Calculated properties

hybrid DFT (HSE06) run on triclinic silver dimolybdate (remark: it relaxed far from the starting structure) finished: calculated minimum direct band gap = 3.46 eV; vs experimental value: smallest direct gap = 2.71 eV (diffuse reflectance)